Simulation summary

1. S2 Ta1, 2D slab, +4% equibiaxial in-plane strain: DFT (PBEsol) mean distance to the closest neighbouring atom 2.496 angstrom, vertical distance between the top and bottom atoms 3.039 angstrom, minimum first-shell distance around S 2.496 angstrom, maximum first-shell S–neighbour separation r_max 2.496 angstrom
2. As2 Cd1 Sr1 Zn1 in P3m1, under biaxial strain of +3% in the (0001) plane: DFT (PBE) min. optical phonon freq. at Γ (imag. as negative) 57.89 cm⁻¹
3. Cu1 Fe1 Ni4 S8 in F-43m: revPBE calculated Eg 0.0 eV
4. SiC in P-6m2: DFT (PBE) mean atomic volume 9 A^3/atom [experiment: SiC (24-layer polytype, R3m): volume 10.37 Å³/atom (diffraction)]
5. Ge1 Hf1 O8 Si1 Zr1 in I-4, sheared by +1.12% between the [110] and [001] axes: DFT (PBE) mean distance to the closest neighbouring atom 1.799 angstrom, minimum first-shell distance around Ge 1.786 angstrom, maximum first-shell Ge–neighbour separation r_max 1.787 angstrom
6. Ge3 Hf1 O8 in Immm, +1.5% strain along the [010] axis, no transverse cell relaxation: HSE06@PBE calculated Eg 3.2 eV
7. Hg1 Pb1 Te2 in R-3m: LAK (remark: doubtful: it includes the strain energy of another functional's geometry) E_f -0.1 eV atom⁻¹
8. wurtzite ZnS, input structure: wurtzite (B4): rev-vdW-DF2 calculated Eg (direct) 1.907 eV [experiment: band gap 3.91 eV (2H, 2 K, gap at Gamma)]
9. Cd1 Cu1 Eu1 Pd1 in F-43m: DFT (PBEsol) mean atomic volume 19 A^3/atom
10. As1 Bi1 Se1 Te2, 2D slab: r2SCAN meta-GGA E_vac − E_VBM 5.3 eV
11. Cu1 H2 Na1 O2 in C2: DFT (PBEsol) min. optical phonon freq. at Γ (imag. as negative) 21.08 cm⁻¹
12. Ga1 Se1 in I4/mcm, +1.2% [110] uniaxial strain: MACE-MPA-0 (machine-learned potential) mean atomic volume 25 A^3/atom [experiment: unstrained Ga1 Se1 (P63/mmc): volume 24.13 Å³/atom (diffraction)]
13. S1 Se1 Ti1, 2D slab, uniaxial strain of +2.4% in the sheet plane, transverse to the shortest primitive vector: MACE-MPA-0 (machine-learned potential) E(ε) − E(0) 4.499 meV per atom, in-plane uniaxial stress (+ tensile, − compressive) 1.667 N/m
14. Al5 In1 P6 in Cm, -2% [010] uniaxial strain: DFT (PBE) cell length a 20.59 angstrom, cell length b 3.859 angstrom, cell parameter along the c axis 6.483 angstrom, ρ 2.808 g/cm³, mean distance to the closest neighbouring atom 2.384 angstrom, minimum first-shell distance around In 2.511 angstrom
15. tetragonal perovskite BaTiO3, +2.4% (110) biaxial strain, out-of-plane dimension fixed: GW (G0W0 from PBEsol) calculated Eg (direct) 3.890 eV [experiment: unstrained BaTiO3 (tetragonal, P4mm): smallest direct gap 3.13 eV (single crystal, 298 K, from k^2 extrapolation, optical absorption edge)]
16. H4 K2 Na2 S3 Se1 in Cm, sheared by +6.75% between the [100] and [010] axes: DFT-LDA conduction-band effective mass 0.33 m_0
17. Al1 As1 Ga1 Sb1 in Pmm2, -2.25% [100] uniaxial strain: PET-OMat-S+D3(BJ) (machine-learned potential) E(ε) − E(0) 3.888 meV per atom, uniaxial stress (tension positive) -2.152 GPa
18. Al4 S1 Se3 in P3m1: PET-MAD-S 1.6+D3(BJ) (machine-learned potential) single-crystal elastic constant C44 7.83 GPa
19. As2 Bi3 Ga1 In4 in I-4m2: DFT (PBEsol) (remark: doubtful) near-Fermi-level density of states (DOS, window half-width ≈ 0.2 eV) 0.100 states/eV per atom
20. Al1 Ga1 In2 O6 in P-6m2, +1.5% [0001] uniaxial strain: SevenNet-0+D3(BJ) (machine-learned potential) E(ε) − E(0) 1.523 meV per atom, uniaxial stress (tension positive) 2.865 GPa
21. Ni1 O1 in R-3m, +1% [11-20] uniaxial strain: DFT (PBEsol) maximum local spin moment 1.266 μB, E(ε) − E(0) 0.455 meV per atom, uniaxial stress (tension positive) 1.760 GPa [experiment: unstrained Ni1 O1 (NaCl type, rhombohedrally distorted, R-3m): ordered moment 1.8 μB (for Ni)]
22. spinel CuV2S4: DFT (PBEsol) mean atomic volume 16 A^3/atom
23. Ge2 Hf1 O8 Si1 in Cmm2: PET-MAD-S 1.6 (machine-learned potential) min. optical phonon freq. at Γ (imag. as negative) 104.9 cm⁻¹
24. InGaPAs in R3m, -1% biaxial strain in the (0001) plane: HSE06@PBE calculated Eg 0.8 eV